Calculated properties

HSE06+BSE run on SrMgS2O8 (space group R-3, no. 148), +3% equibiaxial strain in (0001), other strain components zero finished: lowest direct exciton binding energy = 1.159 eV, RI at 589 nm (incl. excitons) = 1.679
HSE06+BSE run on HgGeF6 (space group R-3m, no. 166), same cell size and shape as HgHfF6 finished: lowest direct exciton binding energy = 1.556 eV, RI at 589 nm (incl. excitons) = 1.572
G0W0+BSE run on gallium orthoniobate (space group I-4, no. 82), -1% axial strain in the [110] direction finished: lowest direct exciton binding energy = 2.546 eV, energy of the lowest optically active exciton = 5.260 eV, RI at 589 nm (incl. excitons) = 1.635
HSE06+BSE run on zincblende strontium monoxide finished: lowest direct exciton binding energy = 0.678 eV, energy of the lowest optically active exciton = 4.037 eV, RI at 589 nm (incl. excitons) = 1.972 [expt.: SrO (Fm-3m): refractive index = 1.87 (average index)]
HSE06+BSE run on TeO2 (space group Fdd2), -1% uniaxial strain along [010] (remark: doubtful: the k-points may have missed a band edge, or a crossing of bands) finished: lowest direct exciton binding energy = 0.698 eV
HSE06+BSE run on scheelite-type barium tungsten oxide (space group I41/a, no. 88), starting from the C2/c structure finished: lowest direct exciton binding energy = 2.305 eV, energy of the lowest optically active exciton = 4.319 eV, RI at 589 nm (incl. excitons) = 1.894 [expt.: refractive index = 1.84]
HSE06+BSE run on barium aluminum tantalate (space group Fm-3m, no. 225), +0.5% axial strain in the [001] direction finished: lowest direct exciton binding energy = 0.743 eV, RI at 589 nm (incl. excitons) = 2.246
HSE06+BSE run on Lu2O2HF (space group R3m, no. 160) (remark: doubtful) finished: lowest direct exciton binding energy = 0.693 eV, RI at 589 nm (incl. excitons) = 2.062
HSE06+BSE run on BaBeGeO4 (space group Cm, no. 8), same cell size and shape as BaBeSiO4 finished: lowest direct exciton binding energy = 0.657 eV, RI at 589 nm (incl. excitons) = 1.849
G0W0+BSE run on Li2MgC2O6 (space group R-3m, no. 166) finished: lowest direct exciton binding energy = 2.261 eV, RI at 589 nm (incl. excitons) = 1.609
G0W0+BSE run on SrSb2SnO6 (space group R3, no. 146) finished: lowest direct exciton binding energy = 0.585 eV, energy of the lowest optically active exciton = 4.013 eV, RI at 589 nm (incl. excitons) = 2.175
HSE06+BSE run on LuCoH6 (space group R-3m) (remark: doubtful) finished: lowest direct exciton binding energy = 0.500 eV